Computed values

DFT-PBE run on LaFe2Al10 intermetallic (space group Cmcm, orthorhombic) finished: formation energy = -0.35 eV/atom
MACE-MPA-0 (machine-learned potential) run on V2RuFe (space group P4/mmm) finished: formation energy = -0.20 eV/atom
DFT (LDA) run on cassiterite (SnO2) finished: formation energy = -2.06 eV/atom [lab value: formation enthalpy = -138.8 kcal/mol, or -2.006 eV/atom (rutile)]
DFT-PBEsol run on PbSnSeTe (space group P4/mmm, tetragonal) (remark: doubtful: it includes the strain energy of another functional's geometry) finished: formation energy = -0.35 eV/atom
PBE+D3 run on LiAgH2 (space group R-3m) finished: formation energy = -0.11 eV/atom
DFT-PBEsol run on FeSi2 (space group Fm-3m) finished: formation energy = -0.35 eV/atom [lab value: FeSi2 (Cmce): formation enthalpy = -18.6 kcal/mol (298 K)]
MS2 run on Ba4CaO5 (space group I4/mmm) (remark: doubtful: it includes the strain energy of another functional's geometry) finished: formation energy = -2.64 eV/atom
DFT-PBE run on PtGe (platinum germanide) (space group F-43m, cubic) finished: formation energy = -0.19 eV/atom [lab value: PtGe (Pnma): formation enthalpy = -0.47 eV per atom (by direct synthesis calorimetry)]
RPBE run on Ti2RuFe (space group P4/mmm) (remark: doubtful: it includes the strain energy of another functional's geometry) finished: formation energy = -0.49 eV/atom
SevenNet-l3i5 (machine-learned potential) run on La2YLuO6 (lanthanum yttrium lutetium oxide) (space group P3m1, trigonal) finished: formation energy = -3.45 eV/atom
SCAN run on CdSnO2 (cadmium tin oxide) (space group P4/nmm, tetragonal) (remark: doubtful: it includes the strain energy of another functional's geometry) finished: formation energy = -1.14 eV/atom
DFT-PBE run on ordered W0.25Mo0.75N (space group Fmm2, orthorhombic) (remark: doubtful: it includes the strain energy of another functional's geometry) finished: formation energy = -0.47 eV/atom